With rev-vdW-DF2, we obtain for alpha-Mg3Bi2 (space group P-3m1) an elastic stiffness c33 of 70.3 GPa, an elastic stiffness c44 of 13.8 GPa and an elastic stiffness c66 of 14.9 GPa.
In the lab, As4S3 (Pnma) shows a volume of 26.28 Å³/atom (diffraction). Calculations on dimorphite (tetraarsenic trisulfide) with r²SCAN0 yield a cell volume per atom of 29.5 Å3/atom.
Experimentally, RbCl (Fm-3m) has a zone-centre LO phonon of 5.284 THz. With r2SCAN, we obtain for B1 rubidium chloride a highest phonon frequency as q → 0 including the nonanalytic term of 172 cm^-1 and an ωLO(Γ) of 172 cm^-1.
In experiments on KBr (Fm-3m), the zone-centre LO phonon is 163 cm⁻¹ (at 77 or 295 K). With r²SCAN+D4, we obtain for rock-salt potassium bromide a highest phonon frequency as q → 0 including the nonanalytic term of 165 cm^-1 and an ωLO(Γ) of 165 cm^-1.
When Sr2MgSi2O7 (P-421m) is measured, the optical gap is 7.29 eV (powder, 10 K, host exciton peak in synchrotron VUV excitation spectrum). Calculations on melilite-type strontium magnesium disilicate with HSE06+D3 yield a calculated electronic band gap of 6.47 eV.
When TaC (Fm-3m) is measured, the shear modulus is 220 GPa (B1, 300 K), the Young's modulus is 560 GPa, the Poisson's ratio is 0.24 (298 K), the C11 is 550 GPa (B1, single crystal, neutron data) and the C12 is 150 GPa (B1, single crystal, neutron data). With vdW-DF3-opt2, we obtain for rock-salt tantalum carbide a modulus of elasticity in shear (isotropic) of 225 GPa, an effective isotropic Young modulus Y of 552 GPa, a ν (polycrystalline) of 0.227, an elastic stiffness c11 of 759 GPa, an elastic stiffness c12 of 125 GPa and an elastic stiffness c13 of 125 GPa.
Calculations on α-magnesium hydride (geometry optimized with r2SCAN) with G0W0@PBE yield a calculated lowest direct bandgap of 6.82 eV.
Calculations on CsBa2SnS4Cl (space group P2_1/c) with r²SCAN0 yield a calculated lowest direct bandgap of 4.85 eV.
Experimentally, FeTe2 (Pnnm) has a = 5.26 Å (ε, oP6, on the paper's own axes). With r²SCAN-L, we obtain for marcasite FeTe2 (space group Pnnm) a unit-cell edge length a of 5.272 angstrom, a cell parameter along the b axis of 6.268 angstrom and a unit-cell parameter c of 3.891 angstrom.
As measured, BaFe2Se3 (Pnma) has an ordered moment of 2.8 μB (orthorhombic Pnma, powder, for Fe, neutron scattering). Calculations on BaFe2Se3 (space group Pnma) with optB86b-vdW yield a site-resolved spin magnetic moment of Fe of 2.29 μB.
Calculations on Eu2W3O12 (europium(III) tungstate) (space group C2/c) with HSE06 yield a net magnetization of 0.71 Bohr magnetons per atom.
Calculations on CuF (space group F-43m) with revTPSS yield a unit-cell edge length a of 4.790 angstrom.
When SrTiO3 (Pm-3m) is measured, the refractive index is 2.409 (cubic, at 589 nm, synthetic). When SrTiO3 (phase not stated) is measured, the size of the birefringence is 0.0024 (single crystal, fully 18O-substituted, approximate low-temperature maximum, under 1.40 kV/cm along [110], rotating analyzer). With r²SCANh, we obtain for cubic strontium titanate (space group Pm-3m) (remark: of the electrons alone, at long wavelengths) an index of refraction of 2.29 and a refractive index anisotropy (Δn) of 0.000.
With revPBE, we obtain for full-Heusler Ni2HfSn a formation enthalpy of -0.45 eV atom⁻¹.
In the lab, TiNi (Pm-3m) shows a formation enthalpy of -67.7 kJ/mol (B2, 298.15 K, calorimetry). Calculations on B2 nitinol with revPBE yield a formation enthalpy of -0.35 eV atom⁻¹.
As measured, Na2WO4 (Fd-3m) has a refractive index of 1.679 (powder, at 589 nm, grain immersion). Calculations on Na2WO4 (sodium tungstate) (space group Fd-3m) with PBE (remark: of the electrons alone, at long wavelengths) yield an index of refraction of 1.67 and a refractive index anisotropy (Δn) of 0.000.